HgCd3STe3 (Amm2); DFT (r2SCAN); mean atomic volume: 32.8 Å³ per atom
Mg3Zn4O7 (R3m); MACE-MPA-0 (machine-learned potential) (remark: without LO-TO splitting); highest-frequency Γ mode without LO–TO splitting: 573 1/cm
CoB2 (Pmmn); hybrid DFT (HSE06); heat of formation: 0.12 eV/atom
Pt₃Ag₂Cu (P3̄m1); PET-MAD-S 1.6 (machine-learned potential); mean atomic volume: 15.3 Å³ per atom
ordered Cd₀.₆Mg₀.₄S (R3m); hybrid DFT (HSE06); calculated electronic band gap: 2.60 eV
L12 Pt3Ag (Pm-3m), +1.6% biaxial strain in the (001) plane; DFT-PBEsol; mean atomic volume: 15.4 Å³ per atom; vs observed: unstrained Pt3Ag (Pm-3m): volume = 14.83 Å³/atom (diffraction)
Ba5Bi2OSe (P4/mmm); hybrid DFT (HSE06); mean atomic volume: 38.0 Å³ per atom
ZrSn2S5Se (P3m1); r2SCAN+D3(BJ); harmonic mean of the directional hole effective masses: 0.340 m₀
LuGeS (P4/nmm); DFT (r2SCAN); density of electronic states g(E) within roughly 0.2 eV on either side of the Fermi level: 0.288 states/eV per atom; G_VRH: 60.63 GPa; Young's modulus E in the Hill approximation: 148.9 GPa; elastic stiffness c11: 199.8 GPa; elastic stiffness c12: 49.80 GPa; elastic stiffness c13: 38.87 GPa
Pd₄Sn (Cmmm); DFT-PBEsol; density of electronic states g(E) within roughly 0.2 eV on either side of the Fermi level: 0.517 states/eV per atom; G_VRH: 43.14 GPa; Young's modulus E in the Hill approximation: 118.6 GPa; Poisson's ratio (Voigt–Reuss–Hill average): 0.374; longitudinal wave velocity of the polycrystalline aggregate: 4.494 km s⁻¹; vt (polycrystal): 2.015 km s⁻¹
zinc-blende CdSe, -1.5% uniaxial strain along [110]; hybrid DFT (HSE06); calculated minimum direct band gap: 1.433 eV; E_strained − E_unstrained: 0.936 meV atom⁻¹; stress along the uniaxial loading direction (positive for tension): -0.713 GPa; vs observed: unstrained CdSe (zincblende, F-43m): band gap = 1.7 eV (300 K)
Ta₂W₅ (R3̄m); PET-MAD-S 1.6 (machine-learned potential) (remark: without LO-TO splitting); highest-frequency Γ mode without LO–TO splitting: 171 1/cm